Calculated properties

CaMgO₂ (P4/nmm, #129) | SevenNet-l3i5 (machine-learned potential) | atomic volume: 13.2 Å3/atom
D022 TaPd₃, biaxially strained by +3% in the (001) plane | r2SCAN meta-GGA | atomic volume: 15.6 Å3/atom; vs experiment: unstrained TaPd3 (I4/mmm): volume 15.01 Å³/atom (diffraction)
GaTaO₄ (F4̄3m, #216) | MACE-MPA-0+D3(BJ) (machine-learned potential) | atomic volume: 25.5 Å3/atom
YAu₂Cd (Fm3̄m, #225) | r2SCAN meta-GGA | atomic volume: 20.8 Å3/atom
RbLi₂BiBr₃Cl₃ (P1, #1) | PET-OMat-S (machine-learned potential) | atomic volume: 33.3 Å3/atom
β-Ta₂H (C222, #21) | SCAN | atomic volume: 12.6 Å3/atom
CH2N4 (P1), at 6 GPa | DFT-LDA | atomic volume: 7.9 Å3/atom
HfZrMoCu (F4̄3m, #216) | r2SCAN+rVV10 | atomic volume: 17.5 Å3/atom
Rb₃LaCl₆ (C2/m, #12) | optB88-vdW | atomic volume: 36.6 Å3/atom
Pb₂Fe₂OS₂F₂ (I4/mmm, #139) | r2SCAN meta-GGA | atomic volume: 16.5 Å3/atom
ScCoC2 (Amm2) | HSE06 hybrid DFT | atomic volume: 10.3 Å3/atom
Ba₂AlTaO₆ (Fm3̄m, #225) | DFT-LDA | atomic volume: 12.3 Å3/atom